When KO2 (I4/mmm) is measured, the formation enthalpy is -284.5 kJ/mol, or -0.9829 eV/atom (tetragonal, 298 K). vdW-DF3-opt2 predicts that tetragonal KO2 has a ΔE_f of -1.0 eV/atom.
In the lab, Cu12Sb4S13 (I-43m) shows a formation enthalpy of -929 kJ/mol, or -0.332 eV per atom (at 298 K, by electromotive force measurements). r2SCAN+rVV10, corrected for spin-orbit coupling gives Cu12Sb4S13 in #217 a ΔE_f of -0.3 eV/atom.
As measured, CaMgSi2O6 (C2/c) has a formation enthalpy of -3210.8 kJ/mol (diopside, 298.15 K). revPBE gives diopside (CaMgSi2O6) in C2/c a ΔE_f of -2.8 eV/atom.
vdW-DF2 gives CoP2 in #14 a ΔE_f of -0.4 eV/atom.
HSE06+D3 gives α-AuTi a ΔE_f of -0.5 eV/atom.
Experimentally, MgS (Fm-3m) has a formation enthalpy of -346 kJ/mol (298.15 K). B3LYP gives niningerite (MgS) a ΔE_f of -1.7 eV/atom.
BEEF-vdW gives Heusler SnTiPd2 a ΔE_f of -0.6 eV/atom.
vdW-DF3-opt2 gives MnCsBr3 in #194 a ΔE_f of -1.3 eV/atom.
vdW-DF3-opt2 gives Fe2BP3O12 in #176 a ΔE_f of -2.1 eV/atom.
HSE06 gives rocksalt UO a ΔE_f of -2.6 eV/atom.
r2SCAN+rVV10, corrected for spin-orbit coupling gives Bi2CdS4 in C2/m a ΔE_f of -0.5 eV/atom.
PBEsol gives Ce6Si4S17 in #2 a ΔE_f of -1.4 eV/atom.
r2SCAN+D4 predicts that NaInTe2O6 in #61 has a ΔE_f of -1.5 eV/atom.
Measurements on CaC2 (I4/mmm) find a formation enthalpy of -62.7 kJ/mol (298 K). PBEsol gives CaC2 in #139 a ΔE_f of 0.1 eV/atom.
In the lab, MgSiO3 (R-3) shows a formation enthalpy of -1486.6 kJ/mol (ilmenite, 298.15 K). r2SCAN0 gives ilmenite-type MgSiO3 a ΔE_f of -3.0 eV/atom.
LAK gives Heusler MnRh2Ge in #225 a ΔE_f of -0.6 eV/atom.
vdW-DF3-opt2 predicts that SrIn2O4 in Pnma has a ΔE_f of -2.2 eV/atom.
As measured, GaBr3 (phase not stated) has a formation enthalpy of -386.6 kJ/mol (298 K). vdW-DF2 predicts that GaBr3 in #14 has a ΔE_f of -0.8 eV/atom.
When Ga2S3 (Cc) is measured, the formation enthalpy is -516.3 kJ/mol, or -1.07 eV/atom (298 K). HSE06 predicts that monoclinic Ga2S3 has a ΔE_f of -0.8 eV/atom.
r2SCAN0 predicts that NaScSe2O6 in #62 has a ΔE_f of -1.9 eV/atom.
revTPSS gives hP12-WB2 in #194 a ΔE_f of -0.4 eV/atom.
r2SCAN, corrected for spin-orbit coupling predicts that YbNaP2S6 in #2 has a ΔE_f of -1.0 eV/atom.
r2SCAN+rVV10, corrected for spin-orbit coupling gives L10 HgPt a ΔE_f of 0.0 eV/atom.
In the lab, CsF (Fm-3m) shows a formation enthalpy of -553.5 kJ/mol, or -2.868 eV/atom (cubic, 298 K). r2SCAN predicts that rocksalt CsF has a ΔE_f of -2.8 eV/atom.